First-principles data

1. Y3LaSr3O9 (R3): r2SCAN+D3(BJ)-ATM (remark: doubtful) hole mass (harmonic mean over directions) 2.282 m_e
2. L12 PtFe3 (Pm-3m), (111) in-plane biaxial strain of +1.5%: MACE-MPA-0 (machine-learned potential) volume 13 Å³/atom; vs observed: unstrained PtFe3 (Pm-3m): volume 12.97 Å³/atom (diffraction)
3. VYS4 (P-1), under an applied pressure of 2 GPa: PET-OMat-S+D3(BJ) (machine-learned potential) (remark: without LO-TO splitting) highest zone-center phonon frequency 538 cm-1
4. Mg4ZnS3Se2 (R3m), +1% biaxial strain in the (0001) plane: DFT-PBEsol lowest optical phonon at the zone centre (negative if imaginary) 35.31 cm⁻¹, mean electronic relative permittivity 4.839, long-wavelength refractive index (mean over directions) 2.200, birefringence (extraordinary less ordinary index) -0.060